Simulation summary

hcp Ir
functional: GGA-PBEsol
near-Fermi-level density of states (DOS, window half-width ≈ 0.2 eV): 1.165 states/eV per atom
mean carrier speed at the Fermi energy: 5.456 10⁵ m/s
polycrystalline shear modulus in the Voigt-Reuss-Hill approximation: 161.2 GPa
Hill Young's modulus E_H: 424.7 GPa
total energy with respect to the face-centered cubic phase: 77.30 meV/atom
isotropic Poisson ratio (VRH): 0.318
experimental value: Ir (Fm-3m): shear modulus = 214 GPa, Poisson's ratio = 0.26; Ir (fcc, Fm-3m): Young's modulus = 528 GPa